GGA-PBEsol gives SrSn2Te3 in Immm an atomic volume of 33 Å³ per atom. SevenNet-0+D3(BJ) (machine-learned potential) gives monoclinic C5H13O3P in #14 (pressure: 2 GPa) an atomic volume of 8 Å³ per atom. Experiment gives C5H13O3P (P21/c) at ambient pressure a volume of 8.98 Å³/atom (100 K, diffraction). GGA-PBEsol predicts that tetragonal MnFe2PtNi2 in #99 (remark: doubtful) has an atomic volume of 12 Å³ per atom. PET-OMAD-S (machine-learned potential) gives monoclinic In4NP2As in #6 an atomic volume of 23 Å³ per atom.